First-principles data

crystal	symmetry	system	functional	remark	result	measured
Ba3RhC3N3	P63/m	at a pressure of 4 GPa	r2SCAN meta-GGA	-	unit-cell edge length a 9.069 Å; unit-cell edge length c 5.682 Å; ρ_calc 4.866 g cm⁻³; mean distance to the closest neighbouring atom 1.730 Å; shortest bond length from C to its first coordination sphere 1.228 Å; longest C–X distance (X = first-shell neighbor) 1.228 Å	Ba3RhC3N3 (P63/m) at ambient pressure: a = 9.233, c = 5.816 Å (293 K, synchrotron powder diffraction)
TiVB6	Cm	-	HSE06 hybrid DFT	without LO-TO splitting	highest-frequency Γ mode without LO–TO splitting 877 cm-1	-